Computed values

With DFT-r2SCAN, we obtain for rhombohedral Sc$_{6}$SeO$_{12}$ in R$\bar{3}$ a bulk modulus B of 184 GPa.

Calculations on monoclinic Ni$_{5}$O$_{6}$ in C2/m with DFT-r2SCAN yield a bulk modulus B of 171 GPa.

Calculations on Al2HoPd5 in I4/mmm, no. 139 with DFT-r2SCAN yield a bulk modulus B of 152 GPa.

With DFT-r2SCAN, we obtain for titanium silicon carbide MAX phase a bulk modulus B of 194 GPa. Measurements on it find a bulk modulus of 206 GPa (diamond-anvil cell XRD).

Calculations on MnCo3Ge2 in P-3m1 with DFT-r2SCAN yield a bulk modulus B of 193 GPa.

With r2SCAN+rVV10, we obtain for Ge3Te2Se in P-3m1 a bulk modulus B of 59 GPa.

With DFT-r2SCAN, we obtain for rhombohedral CaGa$_{2}$Sb$_{2}$O$_{7}$ in R32 a bulk modulus B of 61 GPa.

Calculations on tetragonal MnNi$_{12}$Sb$_{3}$ in P4/mmm with DFT-r2SCAN yield a bulk modulus B of 185 GPa.

Calculations on orthorhombic SrGeSe$_{2}$ in Pnma with r2SCAN+rVV10 yield a bulk modulus B of 33 GPa.

Calculations on orthorhombic Nb$_{5}$Sn in Cmmm with DFT-r2SCAN yield a bulk modulus B of 169 GPa.

Calculations on tetragonal CuBe$_{2}$GaS$_{4}$ in I$\bar{4}$ with DFT-r2SCAN yield a bulk modulus B of 93 GPa.

Calculations on CaF2-type cobalt disilicide with DFT-r2SCAN yield a bulk modulus B of 198 GPa. Experimentally, CoSi2 (Fm-3m) has a bulk modulus of 158 GPa (298 K, 660 Å film on Si(100), from fitted C11 and C12, Brillouin scattering).